Simulation summary

formula  space group  case  expt.  functional  remark  result
simple cubic Bi  -  -  Bi (R-3m): volume = 35.38 Å³/atom (diffraction)  GGA-PBEsol  -  volume 33.5 Å³ per atom
orthorhombic YScGaN$_{3}$  Imm2, no. 44  -  -  AM05  doubtful: it includes the strain energy of another functional's geometry  formation energy -1.35 eV per atom
Nb2TiTa2C5  R3m  at 8 GPa  -  r²SCAN  -  change in volume -2.429 %
hexagonal Pt$_{2}$PbGa$_{2}$  P6$_{3}$/mmc, no. 194  -  -  MACE-MPA-0 (machine-learned potential)  -  volume 20.2 Å³ per atom
KRb3Li4Te4  I4mm  -  -  LDA  doubtful  hole mass (harmonic mean over directions) 0.698 m_e
tetragonal VRu$_{2}$Ga  P4$_{2}$/mmc, no. 131  -  -  BLYP  doubtful  density of states within about 0.4 eV of the Fermi level 0.513 states/eV per atom
orthorhombic InAl$_{3}$P$_{3}$N  Pmm2, no. 25  -  -  PBEsol0  -  calculated band gap 2.32 eV
Ir3Ge7-type Mo$_{3}$Sb$_{7}$  -  under uniaxial strain of +2% in the [001] direction, other dimensions fixed  -  PET-OMat-S (machine-learned potential)  -  energy relative to the unstrained cell 4.630 meV/atom; uniaxial stress, positive in tension 3.161 GPa
Ba2IrPtSe6  Fm-3m  -  -  HSEsol  doubtful  density of states within about 0.2 eV of the Fermi level 0.759 states/eV per atom
rhombohedral NbMoSe$_{4}$  R3m, no. 160  at 8 GPa  -  optB86b-vdW  -  density of states within about 0.4 eV of the Fermi level 0.369 states/eV per atom
tetragonal Ba$_{4}$Zr$_{3}$S$_{10}$  I4/mmm, no. 139  -1.5% uniaxial deformation along [110]  -  LDA  -  calculated band gap 0.19 eV
monoclinic W$_{5}$Mo$_{7}$  P2/m, no. 10  ε$_{biax}$ = +2% in the (001) plane  -  LDA  -  density of states within about 0.4 eV of the Fermi level 0.590 states/eV per atom